First-principles data

Compound & Symmetry & Method & Remark & E_form [eV per atom] & measured \\
\hline
WNbS4 & P-6m2 & r²SCAN+D3(BJ) & - & -1.12 & - \\
ordered KCl0.8I0.2 & R-3m, no. 166 & AM05 & doubtful: it includes the strain energy of another functional's geometry & -1.83 & - \\
Al8Te3Se3S2 & P3m1, no. 156 & r²SCAN+D4 & doubtful: it includes the strain energy of another functional's geometry & -0.68 & - \\
Ir2PtRuSi4 (iridium platinum ruthenium silicide) & Pm, no. 6 & LDA & doubtful: it includes the strain energy of another functional's geometry & -0.73 & - \\
BiAlSb2 (bismuth aluminum antimonide) & P-4m2, no. 115 & MACE-MPA-0+D3(BJ) (machine-learned potential) & - & 0.15 & - \\
BiCu3S3 & R-3 & LDA & doubtful: it includes the strain energy of another functional's geometry & -0.26 & BiCu3S3 (P212121): formation enthalpy -209.9 kJ/mol (powder, 298 K, EMF with solid electrolyte) \\
B2 CsBr & - & r²SCAN+D3(BJ) & - & -2.20 & formation enthalpy -394.6 kJ/mol (298 K) \\
PrPdInO4 (praseodymium palladium indium oxide) & I4mm, no. 107 & MACE-MPA-0 (machine-learned potential) & - & -1.83 & - \\
HgBe3S2Te2 & P3m1, no. 156 & PET-OMat-S (machine-learned potential) & doubtful: it relaxed to a cell whose proportions differ from the given one's by over 8% & -0.48 & - \\
InGaO3 & R3c & PBEsol & - & -1.79 & - \\
Mg2ZnO3 (magnesium zinc oxide) & P-6m2, no. 187 & PBEsol & - & -2.27 & - \\
WVC2 (tungsten vanadium carbide) & Pmm2, no. 25 & vdW-DF-C09 & - & -0.22 & - \\
ZrSi2CGe2 & P3m1, no. 156 & RPBE & doubtful: it includes the strain energy of another functional's geometry & 0.22 & - \\
ZrPtGe (zirconium platinum germanide) & F-43m, no. 216 & PBEsol & - & -1.03 & - \\
Cs2AgV3F12 (cesium silver vanadium fluoride) & R-3m, no. 166 & PBE+U & - & -3.03 & - \\
Hg5S3Se2 & R-3m & rSCAN & doubtful: it includes the strain energy of another functional's geometry & -0.07 & - \\
Zr4Nb3N7 & C2/m & PET-MAD-S 1.6 (machine-learned potential) & - & -1.61 & - \\
ordered MgS0.5Se0.5 & P-4m2, no. 115 & PBE & - & -1.33 & - \\
Hf2Si6C5Ge3 & P3m1, no. 156 & PET-OMAD-S (machine-learned potential) & doubtful: it includes the strain energy of another functional's geometry & 0.05 & - \\
In3AlGa2Sb6 (indium aluminum gallium antimonide) & P31m, no. 157 & PBE & - & -0.11 & - \\
wurtzite GaSb & - & PBEsol & - & -0.11 & GaSb (cubic, F-43m): formation enthalpy -0.218 eV/atom \\
Ti2TaNbN4 (titanium tantalum niobium nitride) & R3m, no. 160 & PBEsol & - & -1.56 & - \\
Ti2PSn & P63/mmc, no. 194 & rSCAN & doubtful: it includes the strain energy of another functional's geometry & -0.86 & - \\
ordered Cd0.5Hg0.5S & P3m1, no. 156 & PBE & doubtful: it includes the strain energy of another functional's geometry & -0.41 & - \\